| Formula | Space group | Method | Cell volume per atom [Å^3/atom] | experiment |
|---|---|---|---|---|
| Li2MoO4 | R-3 | MS2 | 13.4 | volume = 13.49 Å³/atom (150 K, diffraction) |